DFT results

HISS+SOC predicts that HfPt2Si2 (I4/mmm) has a cell volume per atom of 15.7 A^3/atom.
AM05 predicts that A15 trivanadium silicide (Pm-3n) has a cell volume per atom of 12.6 A^3/atom. Experiment gives V3Si (Pm-3n) a volume of 13.30 Å³/atom (diffraction).
DFT-PBEsol gives SrVF6 (R-3m) (+2% biaxial strain parallel to (11-20)) a cell volume per atom of 12.8 A^3/atom.
PET-OMat-S (machine-learned potential) gives BeAu2SiTe4 (I-4) a cell volume per atom of 28.1 A^3/atom.
DFT (r2SCAN) gives WPt2 (I4/mmm) a cell volume per atom of 15.5 A^3/atom.
vdW-DF3-opt1 gives bcc sodium a cell volume per atom of 35.5 A^3/atom. In experiments on it, the volume is 37.71 Å³/atom (5 K, diffraction).
r2SCAN+rVV10 gives ZrTiS4 (P-3m1) a cell volume per atom of 21.1 A^3/atom.
DFT (r2SCAN) gives Sr3CaSb8 (Cm) a cell volume per atom of 31.9 A^3/atom.
HISS predicts that PbRuTeO6 (P312) (+1% biaxial strain in the (0001) plane) has a cell volume per atom of 14.2 A^3/atom.
DFT (LDA) gives Zr3NbO8 (P-43m) a cell volume per atom of 10.6 A^3/atom.
DFT-PBEsol gives AgGa2Zn5 (I4/mmm) a cell volume per atom of 15.2 A^3/atom.
rVV10 gives Ba2SnI6 (C2/m) a cell volume per atom of 46.2 A^3/atom.
DFT-PBEsol gives Al2InP3 (P6322) (-3.6% biaxial strain in the (10-10) plane) a cell volume per atom of 17.0 A^3/atom.
vdW-DF predicts that WGe2 (tungsten digermanide) (I4/mmm) (+2% biaxial strain parallel to (001)) has a cell volume per atom of 16.9 A^3/atom.
DFT-PBEsol predicts that KScTe2 (P63/mmc) has a cell volume per atom of 31.4 A^3/atom.
DFT-PBEsol gives LaRu2Ge2 (I4/mmm) a cell volume per atom of 18.3 A^3/atom.